First-principles data

## In3GaTe2Se2 (R3m, #160), -2.4% (0001) biaxial strain
PBEsol+D3(BJ) results
theoretical smallest direct gap: 0.151 eV

## Pd3ZnO6 (Cmmm, #65)
DFT-HSE06 results
theoretical smallest direct gap: 1.182 eV
median energy of the optical transitions: 4.689 eV

## Zn4InAlO7 (P63/mmc, #194), -2.4% [1-100] uniaxial strain, lateral dimensions fixed
HSE06@PBE results
theoretical smallest direct gap: 3.116 eV

## MgHCl (P63/mmc, #194), +0.75% (11-20) biaxial strain
DFT-PBEsol results
theoretical smallest direct gap: 2.847 eV

## HfPtSe4 (P1, #1)
DFT (LDA) results
theoretical smallest direct gap: 0.472 eV

## Pb4H6Cl10Si4 (P-1), -2.4% uniaxial strain along [100]
HSE06+D3(BJ) results
theoretical smallest direct gap: 3.059 eV
hole mass (harmonic mean over directions): 5.028 m_e

## C4HClN2S2 (P21/c, #14), external pressure of 1 GPa
PBEsol+D3(BJ) results
theoretical smallest direct gap: 1.489 eV

## Ge2SSe3 (Cm)
GW (G0W0 from HSE06) results
theoretical smallest direct gap: 3.191 eV

## BaSrTi2O6 (P4mm)
DFT-HSE06 results
theoretical smallest direct gap: 3.693 eV
experiment: BaSrTi2O6 (alloy, Pm-3m): smallest direct gap 3.96 eV (film, optical transmittance)

## BeMg3SeTe3 (Amm2, #38)
TASK results
theoretical smallest direct gap: 3.734 eV

## In3Ga2Sb5 (I-4m2)
DFT-HSE06 results
theoretical smallest direct gap: 0.276 eV

## nitrogen (Cmcm, #63), external pressure of 1.5 GPa
B1WC results
theoretical smallest direct gap: 8.802 eV
experiment: N2 (Pa-3): optical gap 8.5 eV (film, 6 K, VUV absorption)

## C14H18Br2I2N2 (P-1, #2)
r2SCAN+D4 results
theoretical smallest direct gap: 2.768 eV

## C2H16B9N (P21, #4)
HSE06+D3(BJ) results
theoretical smallest direct gap: 4.534 eV

## SbInO3 (Pnma)
DFT-HSE06 results
theoretical smallest direct gap: 3.042 eV

## SiGe4C3 (I-42m, #121)
rSCAN results
theoretical smallest direct gap: 0.617 eV

## zinc silicate-II, external pressure of 7.5 GPa
r2SCANh results
theoretical smallest direct gap: 4.585 eV
experiment: Zn2SiO4 (willemite, R-3) at ambient pressure: band gap 5.4 eV

## TiCl2 (Fmm2), +1% biaxial strain in the (010) plane, other dimensions held
DD-RSH-CAM results
theoretical smallest direct gap: 1.451 eV

## zinc selenide (P63mc, #186), uniaxial strain ∥ [11-20]: -1.6%
DFT (LDA) results
theoretical smallest direct gap: 1.118 eV
experiment: unstrained ZnSe (F-43m): band gap 2.6 eV (300 K)

## Al2SeS (P-6m2)
MS2 results
theoretical smallest direct gap: 2.720 eV

## 4H-silicon carbide
GW (G0W0 from r2SCAN) results
theoretical smallest direct gap: 4.552 eV
experiment: SiC (cubic, F-43m): smallest direct gap 6.0 eV (300 K)

## orthorhombic silicon disulfide, -4.5% (010) biaxial strain
r2SCAN+D4 results
theoretical smallest direct gap: 3.725 eV

## scheelite-type CaMoO4 (I41/a)
vdW-DF-cx results
theoretical smallest direct gap: 3.169 eV
experiment: band gap 4.76 eV (single crystal, optical absorption edge)

## CsKInBi (R3m, #160), external pressure of 1.5 GPa
DFT-HSE06 results
theoretical smallest direct gap: 1.068 eV
hole mass (harmonic mean over directions): 0.582 m_e